Calculated properties

PBE+D3(BJ) gives ZnSnO2 [P4/nmm] a hole mass (harmonic mean over directions) of 0.655 m_e.
WC predicts that MgAl [R-3m] has a density of states within about 0.2 eV of the Fermi level of 0.397 states/eV per atom and a mean Fermi velocity of 11.99 10⁵ m/s.
DFT-r2SCAN predicts that AuGaSbCl [R3m] (at 1.5 GPa) has a density of states within about 0.2 eV of the Fermi level of 0.417 states/eV per atom and a mean Fermi velocity of 6.427 10⁵ m/s.
PET-OMat-S (machine-learned potential) predicts that NiTa2O6 [P-1] has a volume of 12.9 Å³/atom. In the lab, NiTa2O6 (P42/mnm) shows a volume of 11.33 Å³/atom (diffraction).
r2SCAN+rVV10 gives Ge4SSe2Te [Pm] (+0.75% uniaxial strain along [100]) a calculated smallest direct gap of 1.031 eV.
DFT-PBE predicts that PbSiGe2 [P3m1] (+3% biaxial strain in the (0001) plane, other dimensions held) has a density of states within about 0.2 eV of the Fermi level of 0.170 states/eV per atom.
PBE+U gives CsBe3FeF9 [P1] a largest spin moment on one atom of 3.800 μB.
DFT-PBEsol predicts that Ge9Si [I-4m2] has a lowest optical phonon at the zone centre (negative if imaginary) of 61.05 cm⁻¹.